Calculated properties

Experiment gives Ni3Ti (P63/mmc) a formation enthalpy of -169 kJ/mol (by direct synthesis calorimetry).
Q: What does DFT-PBE give for L12 Ni₃Ti [No. 221]?
A: The formation energy per atom is -0.47 eV per atom.

Q: What does r²SCAN+rVV10 give for K2NiF4-type CdCl₄Cs₂ [No. 139]?
A: The theoretical density is 3.74 g/cc, the formation energy with respect to competing phases is -2 meV atom⁻¹ and the E_coh is 3.17 eV per atom.